| formula | symmetry | theory | volume [Å³ per atom] | measured |
|---|---|---|---|---|
| LiCu2Si | #225 | r2SCAN meta-GGA | 11.6 | volume = 12.04 Å³/atom (diffraction) |